First-principles data

compound  symmetry  system  experiment  functional  result
3R-tantalum diselenide  -  pressurized to 6 GPa  TaSe2 (P63/mmc) at ambient pressure: volume = 21.58 Å³/atom (diffraction)  HSE06+D3(BJ)  average volume per atom 18.9 A^3/atom
WZ indium arsenide  -  uniaxial [0001] strain of +1.6%, laterally clamped  -  r²SCAN  E_strain 2.546 meV/atom; σ (uniaxial, tension positive) 1.735 GPa
Mg2HfZrRh4  P4/mmm, No. 123  -  -  GGA-PBEsol  lowest zone-center optical phonon frequency (negative if imaginary) 108.7 cm-1; phonon-induced electrical resistivity parallel to the basal plane at 300 K 11.50 μΩ cm; ρ_c (phonon-limited, 300 K) 11.10 μΩ cm; λ_ep 0.120; electron MFP at 300 K 22.67 nm
Al7As4Sb3  R3m, No. 160  -  -  r²SCAN  average volume per atom 25.6 A^3/atom